Calculated properties

[GGA-PBEsol] orthorhombic HfTiSi2(100) [Pmn21], 5.5 Å film: D(E) averaged from about 0.2 eV below to about 0.2 eV above EF = 0.533 states/eV per atom
[r²SCAN] tetragonal TiNbN2(001) [I41/amd], 8.6 Å film: D(E) averaged from about 0.2 eV below to about 0.2 eV above EF = 0.432 states/eV per atom
[LDA] NaCl-type scandium phosphide(001), 13.3 Å film: D(E) averaged from about 0.2 eV below to about 0.2 eV above EF = 0.134 states/eV per atom
[GGA-PBE] orthorhombic WRuO4(100) [Cmmm], 3.4 Å film: D(E) averaged from about 0.2 eV below to about 0.2 eV above EF = 1.028 states/eV per atom
[GGA-PBEsol] Cu, (001) film, about 11 Å thick, with Au for the outermost Cu: D(E) averaged from about 0.2 eV below to about 0.2 eV above EF = 0.297 states/eV per atom
[LDA] white tin (tin), (100) surface plane, 8.9 Å film: D(E) averaged from about 0.2 eV below to about 0.2 eV above EF = 0.588 states/eV per atom
[PBE+D3(BJ)] tetragonal Sr2CuO2I2 [I4/mmm], 2D sheet, 3 layers (remark: doubtful): D(E) averaged from about 0.2 eV below to about 0.2 eV above EF = 0.149 states/eV per atom
[GGA-PBEsol] monoclinic Ca6AuMg(100) [C2/m], 5.9 Å film: D(E) averaged from about 0.2 eV below to about 0.2 eV above EF = 0.934 states/eV per atom
[r²SCAN] AgCuNiSn [F-43m], (110) surface, 4.4 Å film: D(E) averaged from about 0.2 eV below to about 0.2 eV above EF = 0.577 states/eV per atom
[GGA-PBEsol] Ta2NbGe3Si3 [C2], (001) surface, 6.7 Å film: D(E) averaged from about 0.2 eV below to about 0.2 eV above EF = 0.770 states/eV per atom
[PBE+D4] S-MgCuAl2(010), 9.2 Å film (remark: doubtful): D(E) averaged from about 0.2 eV below to about 0.2 eV above EF = 0.407 states/eV per atom
[GGA-PBE] In2Bi [P63/mmc], (11-20) surface, 11.0 Å film (remark: doubtful): D(E) averaged from about 0.2 eV below to about 0.2 eV above EF = 0.487 states/eV per atom
[PW91] rhombohedral InAlNSb [R3m]: D(E) averaged from about 0.2 eV below to about 0.2 eV above EF = 0.245 states/eV per atom
[revPBE] Ni3Sn-type Ti3In (remark: doubtful): D(E) averaged from about 0.2 eV below to about 0.2 eV above EF = 0.819 states/eV per atom
[GGA-PBE] PbBi, (110) film, about 12 Å thick ({100} on the underlying cubic axes), with Ga for the outermost Pb (remark: doubtful): D(E) averaged from about 0.2 eV below to about 0.2 eV above EF = 0.447 states/eV per atom
[GGA-PBEsol] Au3Ag2, thin film exposing the (001) face, about 7 Å thick ({110} on the underlying cubic axes), with Cu for the outermost Ag: D(E) averaged from about 0.2 eV below to about 0.2 eV above EF = 0.308 states/eV per atom
[LDA] Cu2Sb-type manganese aluminum germanide: D(E) averaged from about 0.2 eV below to about 0.2 eV above EF = 0.625 states/eV per atom, electron spin polarization in an energy window around EF = -60.28 %, highest spin magnetic moment among all atomic sites = 1.653 μB [measured: ordered moment = 1.4 μB (powder, for Mn, neutron diffraction)]
[r²SCAN] trigonal SrGaAl2As [P3m1]: D(E) averaged from about 0.2 eV below to about 0.2 eV above EF = 0.192 states/eV per atom
[GGA-PBE] orthorhombic Ti3Sn: D(E) averaged from about 0.2 eV below to about 0.2 eV above EF = 0.993 states/eV per atom
[PBE+D3(BJ)] monoclinic ZrSnSe4 [P2/m], 2D sheet, 2 layers: D(E) averaged from about 0.2 eV below to about 0.2 eV above EF = 0.219 states/eV per atom
[GGA-PBEsol] InGaSb2 [Cm], (010) surface, 11.4 Å film (remark: doubtful): D(E) averaged from about 0.2 eV below to about 0.2 eV above EF = 0.426 states/eV per atom
[GGA-PBE] hexagonal close-packed technetium: D(E) averaged from about 0.2 eV below to about 0.2 eV above EF = 1.011 states/eV per atom, Fermi velocity averaged over the Fermi surface = 5.348 10⁵ m/s
[GGA-PBEsol] rock-salt LaSe [Fm-3m], (110) surface, 6.4 Å film: D(E) averaged from about 0.2 eV below to about 0.2 eV above EF = 0.550 states/eV per atom
[GGA-PBEsol] trigonal Cu2Al3(0001) [P-3m1], 10.0 Å film: D(E) averaged from about 0.2 eV below to about 0.2 eV above EF = 0.474 states/eV per atom